Lattice constant a: theory against experiment

YCuAs2 (P4/nmm): calculated: DFT (PBE) 3.916 Å; r2SCAN meta-GGA 3.887 Å; DFT (PBEsol) 3.867 Å | experiment: 3.888 Å (293 K, diffraction)
tetragonal KNbO3: calculated: DFT (PBE) 3.994 Å; r2SCAN meta-GGA 3.976 Å; DFT (PBEsol) 3.97 Å; DFT-LDA 3.947 Å; HSE06 hybrid DFT 3.955 Å | experiment: 3.997 Å (tetragonal)
rock-salt TmN: calculated: DFT (PBE) 4.826 Å | experiment: 4.8 Å (powder); 4.81 Å (powder); 4.809 Å (NaCl type); 4.802 Å (NaCl type)
ReSTe (F-43m): calculated: r2SCAN meta-GGA 10.14 Å; DFT (PBE) 10.18 Å; DFT (PBEsol) 10.03 Å | experiment: 10.057 Å (diffraction)